Simulation summary

1. MgMo5S8 (magnesium molybdenum sulfide) (space group #216): MACE-MPA-0 (machine-learned potential) volume per atom 18.0 A^3/atom
2. ordered Pd4Se0.5S0.5 (space group #81), ε_[100] = -1.6%, uniaxial: r²SCAN volume per atom 15.3 A^3/atom
3. C2H4Sb4 (space group #9), under 4.5 GPa pressure: HSE06+D3(BJ) volume per atom 14.4 A^3/atom
4. TiGe2 (space group I4/mmm): PBEsol volume per atom 15.7 A^3/atom; vs measured: TiGe2 (Fddd): volume = 15.97 Å³/atom (diffraction)